How well do first-principles methods describe olivine-type Li2ZnBr4?

Volume: calculated: r2SCAN 24.75 Å³/atom; r²SCAN+rVV10 23.98 Å³/atom | experiment: 24.79 Å³/atom (diffraction)